Calculated properties

compound, symmetry, case, experiment, theory, remark, result
ScTeCl, -, freestanding sheet, -, HSE, -, ionization potential 7.56 eV
InAlPAs, R3m, -1% equibiaxial strain in (0001), -, WC, -, calculated band gap 0.71 eV
Cu2PbO2, C2/c, -0.75% biaxial strain in the (010) plane, -, DFT-LDA, -, "energy relative to the unstrained cell 0.462 meV/atom; mean in-plane stress, positive in tension -0.706 GPa"
PbTiSb2, R3m, -1.2% uniaxial strain along [0001], -, GGA-PBE, -, "energy relative to the unstrained cell 0.273 meV/atom; uniaxial stress, positive in tension -0.167 GPa"
NaAlSiO₄, P6₃, -, "NaAlSiO4 (P32): volume = 13.44 Å³/atom (300 K, diffraction)", GGA-PBE, -, volume 14.5 Å³ per atom
V₂NbN₃, P6̄, +0.75% equibiaxial strain in (0001), -, r²SCAN, -, "energy relative to the unstrained cell 2.273 meV/atom; mean in-plane stress, positive in tension 5.086 GPa"
hafnium trisulphide (HfS₃), -, "freestanding sheet, lattice fixed to that of TiS₃", -, HSEsol, "doubtful: the step to a band edge, which was taken from another method's bands, may not hold here", ionization potential 5.93 eV
Sr₂CoMnO₅, P4/mmm, -, -, GGA-PBE, -, energy of formation -2.01 eV per atom
Co2Al5, P63/mmc, -3% biaxial strain in the (0001) plane, unstrained Co2Al5 (P63/mmc): volume = 13.67 Å³/atom (diffraction), GGA-PBEsol, -, volume 12.9 Å³ per atom
PdO2, P42/mnm, at 8 GPa, -, GGA-PBEsol, -, calculated band gap 0.00 eV
NiAl₇, I4/mmm, +2.4% equibiaxial strain in (001), -, PET-OMAD-S (machine-learned potential), -, volume 15.4 Å³ per atom
AuAsO2, P4mm, -, -, r²SCAN, -, calculated band gap 0.00 eV